First-principles data

Compound  Symmetry  Case  Theory  Remark  Result  experiment
Mg2NbPd3  P4/mmm, tetragonal  (100)-plane biaxial strain: -1%  r2SCAN+rVV10  -  electronic DOS in a window of about ±0.2 eV centered on the Fermi energy 0.376 states/eV per atom  -
ilmenite-type zinc metatitanate  -  (0001)-plane biaxial strain: +2.4%  r²SCAN  -  average volume per atom 10.6 A^3/atom  -
Mg2ScIn  P4/mmm, tetragonal  -  LDA  -  electronic DOS in a window of about ±0.2 eV centered on the Fermi energy 0.586 states/eV per atom; mean Fermi velocity ⟨v_F⟩ 5.391 10⁵ m/s  -
BaCa8P6  R-3, rhombohedral  -  r²SCAN  -  ε_∞ (isotropic average) 6.288; long-wavelength index of refraction (isotropic average) 2.508  -
La2PdZn  Amm2  -  LDA  -  average volume per atom 24.5 A^3/atom  -
In6WO12  R-3, rhombohedral  -  PET-OMat-S (machine-learned potential)  -  min. optical phonon freq. at Γ (imag. as negative) 95.50 cm^-1  -
MoRuAg  I4mm, tetragonal  -  HSE06  -  C13 121.7 GPa; C33 217.6 GPa; C44 84.68 GPa; VRH Poisson's ratio 0.289; longitudinal sound velocity v_l (polycrystalline) 5.041 km s⁻¹; polycrystalline shear wave velocity 2.744 km s⁻¹  -
Co3Rh  Pm-3m  -  PBEsol  -  min. optical phonon freq. at Γ (imag. as negative) 143.2 cm^-1  -
CrPdNi4  F-43m, cubic  -  MS-PBEl  not the ground state  electronic DOS in a window of about ±0.2 eV centered on the Fermi energy 1.603 states/eV per atom; spin polarisation near the Fermi level 17.26 %; maximum spin magnetic moment on a single atom 3.301 μB  -
AgAu2TeSe3I  Cm, monoclinic  +1.5% [001] uniaxial strain  r2SCAN+SOC  -  calculated lowest direct band-gap energy E_dir 0.866 eV  -
rutile SnO2  P42/mnm  -  PBEsol  -  min. optical phonon freq. at Γ (imag. as negative) 103.7 cm^-1  -
antiperovskite Mg3NSb  -  -  HSE06  -  calculated energy gap 1.40 eV  Mg3NSb (Pm-3m): smallest direct gap = 1.3 eV (film, 295 K, optical absorption onset)
ordered GeS0.5Se0.25Te0.25  Cm, monoclinic  pressurized to 1.5 GPa  r²SCAN  -  average volume per atom 22.6 A^3/atom  -
IrAuSn4  P4/mmm, tetragonal  -  PBEsol  -  bulk modulus B_0 98 GPa  -
TaRu2Pt  I-4m2  -  HSE06  without LO-TO splitting  highest-frequency Γ mode without LO–TO splitting 230 cm^-1  -
Ba3SrCu2O4Se2  I4mm  -  r²SCAN  -  mass density 6.005 g/cm^3; average nearest-neighbor distance 2.450 Å; lattice parameter a 5.646 Å; c 14.72 Å; average distance from Ba to its 4 nearest neighbors 2.735 Å; average distance from Sr to its 4 nearest neighbors 2.578 Å  -
GaAl3P3Sb  Cm  -  PET-OMat-S (machine-learned potential)  -  average volume per atom 23.0 A^3/atom  -
CuAu-ordered In0.5Ga0.5P  P-4m2, tetragonal  +1% [001] uniaxial strain  GFN1-xTB (tight binding)  -  energy difference ΔE with respect to the unstrained lattice 0.468 meV per atom; axial stress under uniaxial loading (tensile positive) 0.629 GPa  -
InAl2NP2  I-4m2, tetragonal  -4.5% [001] uniaxial strain  WC  -  calculated energy gap 0.70 eV  -
MgBeSbH  P3m1, trigonal  -  PBEsol  -  bulk modulus B_0 59 GPa  -
BaCa3SbTe2Cl  Immm, orthorhombic  -  r²SCAN  doubtful  electron band mass 0.41 m_e  -
ordered Hg0.2Zn0.8S  I-4, tetragonal  (001)-plane biaxial strain: +0.8%  r²SCAN  -  static dielectric constant κ 10.4  -
MgS  P42/mnm  +2% biaxial strain in the (110) plane, other dimensions held  HSE06  -  calculated lowest direct band-gap energy E_dir 4.243 eV  -
SC16 gallium arsenide  -  (111)-plane biaxial strain: +0.75%  PBEsol  -  min. optical phonon freq. at Γ (imag. as negative) 60.25 cm^-1  -